{"compound": "BaCuSn", "space_group": "Imm2", "method": "PET-OMat-S (machine-learned potential)", "formation enthalpy [eV per atom]": -0.36}
{"compound": "InVHfN", "space_group": "No. 164", "method": "r²SCAN", "atomic volume [Å³/atom]": 15.1}
{"compound": "Zn₂PtLa", "space_group": "No. 160", "method": "WC", "remark": "doubtful: it includes the strain energy of another functional's geometry", "formation enthalpy [eV per atom]": -0.61}
{"compound": "B3 beryllium sulphide", "system": "(110) biaxial strain, ε = -2%", "method": "GGA-PBEsol", "strain-induced change in total energy [meV atom⁻¹]": 8.046, "average in-plane stress (tensile positive) [GPa]": -4.590}
{"compound": "TiSi₃C₄", "space_group": "No. 38", "system": "+2% biaxial (001) strain at constant perpendicular cell length", "method": "PET-OMat-S (machine-learned potential)", "strain-induced change in total energy [meV atom⁻¹]": 11.64, "average in-plane stress (tensile positive) [GPa]": 7.987}
{"compound": "ZnPtSc", "space_group": "No. 107", "method": "r²SCAN", "density of states within about 0.2 eV of the Fermi energy [states/eV per atom]": 0.328, "average Fermi velocity [10⁵ m/s]": 5.287, "isotropically averaged Drude plasma energy [eV]": 4.017, "basal-plane Drude plasma energy ħω_p [eV]": 4.529, "Drude plasma energy ħω_p along the c axis [eV]": 2.718, "bulk resistivity × MFP, directional mean [10⁻¹⁶ Ω m²]": 17.45}
{"compound": "IrTi₂Ge₅", "space_group": "No. 21", "method": "r²SCAN", "atomic volume [Å³/atom]": 15.5}
{"compound": "VCu2", "space_group": "Immm", "system": "on the lattice of VNi2", "method": "GGA-PBEsol", "avg. NN distance r_NN [Å]": 2.475, "average Cu-site bond length (12 nearest neighbors) [Å]": 2.494}
{"compound": "PdCo₂Si₂", "space_group": "No. 127", "method": "GAM", "atomic volume [Å³/atom]": 11.3}
{"compound": "GaCd₂LiO₄", "space_group": "No. 121", "method": "TASK", "computed smallest direct gap [eV]": 2.397}
{"compound": "In₃PtLa", "space_group": "No. 107", "system": "(001) biaxial strain, ε = -2%", "method": "PET-OMAD-S (machine-learned potential)", "strain-induced change in total energy [meV atom⁻¹]": 7.616, "average in-plane stress (tensile positive) [GPa]": -2.717}
{"compound": "Mg4GeSe5", "space_group": "I4/m", "method": "GGA-PBEsol", "lowest optical-branch frequency at the BZ center (negative for an imaginary mode) [cm-1]": 74.19}
{"compound": "K3AgC4N4", "space_group": "R3c", "method": "PET-OMat-S (machine-learned potential)", "elastic stiffness constant C44 [GPa]": 4.60, "ν_VRH": 0.369, "longitudinal wave speed c_L in a polycrystal [km/s]": 3.364, "aggregate shear-wave velocity V_S [km/s]": 1.531, "Θ_D (elastic) [K]": 185.3}
{"compound": "stannite-type copper zinc tin sulfide", "system": "+1.5% uniaxial strain parallel to [100]", "experiment": "unstrained Cu2ZnSnS4 (I-4): volume = 20.02 Å³/atom (293 K, diffraction)", "method": "GGA-PBEsol", "atomic volume [Å³/atom]": 19.5}
{"compound": "LiAsCO", "space_group": "No. 63", "method": "r2SCAN+D3(BJ)", "ε(0)": 10.4}
{"compound": "Cr₂MoV₃W₂", "space_group": "No. 107", "method": "MACE-MPA-0 (machine-learned potential)", "isotropic shear modulus μ (Hill approximation) [GPa]": 92.30, "Young's modulus E in the Hill approximation [GPa]": 251.1, "highest zone-center phonon frequency of the computed cell [cm-1]": 316.4, "alloy formation enthalpy from the P4mm parent compounds WMo₂Cr and WV₂Cr [meV atom⁻¹]": -26.12, "ν_VRH": 0.360, "longitudinal wave speed c_L in a polycrystal [km/s]": 6.290}
{"compound": "Ca4Bi2O", "space_group": "I4/mmm", "method": "HSE", "atomic volume [Å³/atom]": 26.5}
{"compound": "Al5NAs2PSb", "space_group": "Cm", "method": "r²SCAN", "highest zone-center phonon frequency of the computed cell [cm-1]": 667.2, "alloy formation enthalpy from the Cm parent compounds Al₅NAs₃Sb and Al₅NP₃Sb [meV atom⁻¹]": -1.576}
{"compound": "ordered RbCl₀.₂₅Br₀.₇₅", "space_group": "No. 221", "system": "+1.2% uniaxial strain parallel to [110]", "method": "DD-RSH-CAM", "computed smallest direct gap [eV]": 7.867}
{"compound": "scheelite-type calcium tungsten oxide", "system": "(001) biaxial strain, ε = +1.5%", "method": "GGA-PBEsol", "strain-induced change in total energy [meV atom⁻¹]": 2.982, "average in-plane stress (tensile positive) [GPa]": 2.390}
{"compound": "GaBP₂", "space_group": "No. 156", "method": "rev-vdW-DF2", "computed smallest direct gap [eV]": 0.411}
{"compound": "orthorhombic cesium lead tribromide", "space_group": "No. 62", "experiment": "volume = 39.83 Å³/atom (diffraction)", "method": "HISS", "atomic volume [Å³/atom]": 38.5}
{"compound": "MnZnCl2", "space_group": "C2/m", "method": "GGA-PBEsol", "net spin moment [μB per atom]": 0.00}
{"compound": "ordered Mo₀.₅W₀.₅O₃", "space_group": "No. 28", "method": "HISS", "remark": "doubtful", "harmonic average of the effective mass of holes over crystal directions [m_0]": 1.337}